Computed values

compound & symmetry & system & method & result & expt. \\
\hline
4H-carborundum & P6$_3$mc & initial space group P63mc, form 2 & PET-OMAD-S (machine-learned potential) & formation energy -0.27 eV per atom & formation enthalpy -66.6 kJ/mol (4H) \\
lanthanum chromium germanide (LaCrGe$_3$) & P6$_3$/mmc & ε$_{biax}$ = +3% in the (10$\bar{1}$0) plane & DFT-PBEsol & calculated band gap 0.00 eV & unstrained LaCrGe3 (hexagonal, P63/mmc): band gap 0 eV (metallic, no gap) \\